Calculations on KHBr2 in P63/mmc with GGA-PBEsol yield an elastic Debye temperature θ$_{D}$ of 90.10 K. Calculations on Bi substituting for Mg in antifluorite Mg2Ge in Fm-3m (1 in 32) with MS1 yield a theoretical largest gap near E$_{F}$ of 0.254 eV and a theoretical energy separation between the highest filled and lowest empty states of 0.000 eV. As measured, undoped Mg2Ge (antifluorite, Fm-3m) has a band gap of 0.54 eV (298 K). With BEEF-vdW, we obtain for tetragonal AlInIr$_{2}$Rh$_{2}$Zn$_{2}$ in P$\bar{4}$2m (remark: doubtful) a DOS near E$_{F}$ (about ±0.4 eV) of 0.363 states/eV per atom. With r²SCAN, we obtain for hexagonal Te$_{2}$Ti$_{6}$Zn in P$\bar{6}$2m a cell length a of 7.076 Å, a lattice constant c of 3.721 Å, a mass density of 6.255 g/cm^3, an average nearest-neighbor distance ⟨d$_{NN}$⟩ of 2.670 Å and a closest atom–atom distance of 2.509 Å. With r²SCAN+rVV10, we obtain for Al2B2Sb3As in Cm a cell length a of 6.765 Å, a cell length b of 3.909 Å, a lattice constant c of 13.31 Å, a mass density of 4.866 g/cm^3, an average nearest-neighbor distance ⟨d$_{NN}$⟩ of 2.318 Å and an avg. distance from Al to its 4 NNs of 2.533 Å. With r²SCAN+rVV10, we obtain for a sheet of CoTeBr in Pmmn (1 layer) a DOS near E$_{F}$ (about ±0.2 eV) of 0.279 states/eV per atom, a spin polarization near the Fermi level of 19.69 % and a largest local spin magnetic moment μ$_{spin}$ of 0.317 Bohr magnetons. With r²SCAN, we obtain for the (11$\bar{2}$0) facet of rhombohedral Ag$_{3}$Ga$_{3}$Mg in R$\bar{3}$m (8.3 Å thick layer) an E$_{vac}$ − E$_{F}$ of 4.13 eV. With PET-MAD-S 1.6 (machine-learned potential), we obtain for triclinic STeTl$_{4}$ in P$\bar{1}$ a bulk modulus K of 17 GPa. Calculations on the (100) facet of orthorhombic Al$_{2}$As$_{3}$Ga in Cmc2$_{1}$ (12.0 Å thick layer) with HSE yield a theoretical E$_{g}$ (direct) of 2.371 eV. Calculations on a neutral N vacancy in Sr2PtNSb in P4/mmm (30-atom cell) with r²SCAN yield a DOS near E$_{F}$ (about ±0.4 eV) of 0.337 states/eV per atom. With GGA-PBEsol, we obtain for rhombohedral InMg$_{2}$N in R$\bar{3}$m an atomic volume of 16.8 Å3/atom. With GGA-PBEsol, we obtain for the Ni$_{Cr}$ defect (site 2 of 3) in trigonal Cr$_{2}$Se$_{3}$ in P$\bar{3}$1c (1 out of 16) (remark: doubtful) a DOS near E$_{F}$ (about ±0.4 eV) of 0.444 states/eV per atom, a total spin magnetic moment of the cell of 42.14 Bohr magnetons and a largest local spin magnetic moment μ$_{spin}$ of 2.937 Bohr magnetons. Calculations on hexagonal Pd$_{6}$ScSn$_{2}$ in P$\bar{6}$2m with HISS yield a DOS near E$_{F}$ (about ±0.4 eV) of 0.217 states/eV per atom. With r²SCAN, we obtain for tetragonal MoTa$_{4}$ in I4/m an atomic volume of 17.5 Å3/atom. With vdW-DF3-opt1, we obtain for the (101) facet of tetragonal Nb$_{5}$VW$_{4}$ in P4/mmm (12.5 Å thick layer) (remark: doubtful: it includes the strain energy of another functional's geometry) a γ$_{surf}$ of 3.44 J m-2. With HSE, we obtain for fergusonite LaNbO4 in C2/c a cell length a of 7.407 Å, a cell length b of 11.57 Å, a lattice constant c of 5.243 Å, a mass density of 5.872 g/cm^3, an average nearest-neighbor distance ⟨d$_{NN}$⟩ of 1.961 Å and a lattice angle β of the conventional cell of 131.9 °. Experiment gives it a = 7.358, b = 11.538, c = 5.213 Å (single crystal, single-crystal X-ray diffraction, on the paper's own axes) and a density of 5.906 g/cm³ (monoclinic, powder, X-ray density, XRD unit cell). Calculations on Cu substituting for Au (14-fold site) in Ca3Au4Sn in R-3m (1 in 16) with GGA-PBEsol yield a substitutional energy of 1.25 eV. With r²SCAN, we obtain for monoclinic As$_{2}$BiP$_{2}$Sb$_{3}$Sc$_{8}$ in C2/m an E$_{f}$ of -1.30 eV per atom. With r²SCAN+D3(BJ)-ATM, we obtain for the (11$\bar{2}$0) facet of hexagonal InN$_{2}$SbTi$_{4}$ in P$\bar{6}$m2 (6.3 Å thick layer) (remark: doubtful: it includes the strain energy of another functional's geometry) a γ$_{surf}$ of 1.74 J m-2. With WC, we obtain for a 2D slab of BiI$_{2}$O$_{2}$Y (remark: doubtful) a VBM depth below vacuum of 6.07 eV. Calculations on tetragonal AlGaPd in I4mm with GGA-PBEsol yield a lowest Γ-point phonon frequency excluding acoustic modes (imaginary reported as negative) of 132.4 cm⁻¹. Calculations on monoclinic As$_{4}$In$_{13}$P$_{10}$Zn in C2 with MS1 yield a theoretical largest gap near E$_{F}$ of 0.629 eV and a theoretical energy separation between the highest filled and lowest empty states of 0.000 eV. Calculations on the (001) facet of B31 NiSi (5.5 Å thick layer) with DFT-LDA yield an E$_{vac}$ − E$_{F}$ of 4.37 eV. Experimentally, NiSi (Pnma) has a work function of 4.84 eV. Calculations on the (001) facet of monoclinic AuFePd$_{3}$ in C2/c (4.5 Å thick layer) with GGA-PBEsol yield an E$_{vac}$ − E$_{F}$ of 5.18 eV.